{"formula": "CuZn₂AlTe₄", "sg": "#121", "xc": "DFT-PBEsol", "θ_D^el [K]": 233.8}
{"formula": "MgScAu₂", "sg": "#123", "xc": "PET-MAD-S 1.6 (machine-learned potential)", "θ_D^el [K]": 221.8}
{"formula": "LiYTe₂", "sg": "#123", "xc": "DFT-PBEsol", "θ_D^el [K]": 241.4}
{"formula": "In₄NP₂As", "sg": "#38", "xc": "PET-OMAD-S (machine-learned potential)", "θ_D^el [K]": 268.9}
{"formula": "Ba₂MgS₂Cl₂", "sg": "#139", "xc": "DFT-PBEsol", "θ_D^el [K]": 247.8}
{"formula": "K3RbZnAs2", "sg": "R3m", "xc": "DFT-PBEsol", "θ_D^el [K]": 169.8}
{"formula": "RbNa₂H₃", "sg": "#71", "xc": "DFT (LDA)", "θ_D^el [K]": 332.0}
{"formula": "PbMgCd₂Zn₂Se₆", "sg": "#8", "xc": "DFT-PBEsol", "θ_D^el [K]": 178.8, "directional harmonic mean hole mass ⟨1/m_h*⟩⁻¹ [m_0]": 1.015}
{"formula": "Mg₂CdHgTe₄", "sg": "#82", "xc": "HISS+SOC", "θ_D^el [K]": 173.4}
{"formula": "Li3AgBr3I", "sg": "Cm", "xc": "DFT-HSE06", "θ_D^el [K]": 145.5}
{"formula": "TaCoRh", "sg": "#12", "xc": "DFT-HSE06", "θ_D^el [K]": 389.8}
{"formula": "TiIrGe", "sg": "P-6m2", "xc": "DFT-PBEsol", "θ_D^el [K]": 364.6, "expt.": "TiIrGe (Pnma): Debye temperature = 399 K (polycrystal, calorimetric, T^3 term of low-temperature specific heat)"}
{"formula": "HfYB₄", "sg": "#47", "xc": "DFT-HSE06", "θ_D^el [K]": 762.4}
{"formula": "Mo₂SiGe₃", "sg": "#38", "xc": "DFT-HSE06", "θ_D^el [K]": 609.4}
{"formula": "LaGe₂TaO₈", "sg": "#82", "xc": "DFT-PBEsol", "θ_D^el [K]": 443.1}
{"formula": "KAgCdS₂", "sg": "#13", "xc": "PET-MAD-S 1.6+D3(BJ) (machine-learned potential)", "θ_D^el [K]": 172.5}
{"formula": "Rb₄Se₃S", "sg": "#156", "xc": "DFT-PBEsol", "θ_D^el [K]": 152.4}
{"formula": "CsIrSe2", "sg": "P-3m1", "xc": "DFT-PBEsol", "θ_D^el [K]": 235.4}
{"formula": "Al4NP3", "sg": "Amm2", "xc": "DFT-PBEsol", "θ_D^el [K]": 563.9}
{"formula": "TiSi3C4", "sg": "Pmm2", "xc": "GFN1-xTB (tight binding)", "θ_D^el [K]": 768.2}
{"formula": "B₄N₂PAs", "sg": "#25", "xc": "DFT-PBEsol", "θ_D^el [K]": 1084}
{"formula": "Al₃BN₂P₂", "sg": "#115", "xc": "DFT-r2SCAN", "θ_D^el [K]": 840.0}
{"formula": "Pb₆SSe₅", "sg": "#12", "xc": "DFT-PBEsol", "θ_D^el [K]": 209.5}
{"formula": "Zr₂AlN", "sg": "#166", "xc": "DFT-PBEsol", "θ_D^el [K]": 502.2}
{"formula": "VGeSi", "sg": "#107", "xc": "DFT-PBEsol", "θ_D^el [K]": 622.9}
{"formula": "NiCuAl2", "sg": "P4/mmm", "xc": "BEEF-vdW", "θ_D^el [K]": 462.8}
{"formula": "TiCuAl₂", "sg": "#123", "xc": "DFT-PBEsol", "θ_D^el [K]": 558.6}
{"formula": "CdInGaTe₄", "sg": "#82", "xc": "DFT-r2SCAN", "θ_D^el [K]": 173.6}
{"formula": "Nb₂CP₂", "sg": "#12", "xc": "HSE06+D3(BJ)", "θ_D^el [K]": 664.1}
{"formula": "Be₂ZnSe₂Te", "sg": "#119", "xc": "DFT-PBEsol", "θ_D^el [K]": 339.9}
{"formula": "Sr₂Hg₄AlInSi₂", "sg": "#5", "xc": "DFT-PBEsol", "θ_D^el [K]": 199.9}
{"formula": "YAsO₃", "sg": "#160", "xc": "DFT-PBEsol", "θ_D^el [K]": 296.6}